DFT results

At the r²SCAN+rVV10+SOC level, ordered Cd0.75Hg0.25S0.5Te0.5 in P3m1 ([0001] axis strained uniaxially by +2%) shows an atomic volume of 29.8 Å3/atom.
At the r²SCAN+SOC level, B1 Na1 Pd3 in P6/mmm shows an atomic volume of 14.7 Å3/atom.
According to r²SCAN, carborundum in P3m1 (+3% isotropic strain within the (11-20) plane) has an atomic volume of 10.9 Å3/atom. As measured, unstrained SiC (51-layer polytype, R3m) has a volume of 10.34 Å³/atom (diffraction).
At the PET-OMAD-S (machine-learned potential) level, RhPtNiAl3 in P4mm shows an atomic volume of 13.1 Å3/atom.
According to r²SCAN, B1 Ti1 W1 in Cmcm has an atomic volume of 12.3 Å3/atom.
At the rigid-ion Morse (force field) level, Li2 O2 Sr1 in I4_1/amd shows an atomic volume of 13.9 Å3/atom.
According to DFT-LDA, S5 Se1 W2 Zr1 in Cm has an atomic volume of 18.6 Å3/atom.
At the r²SCAN+SOC level, In1 Mg1 Sr1 Zn1 in R3m shows an atomic volume of 27.6 Å3/atom.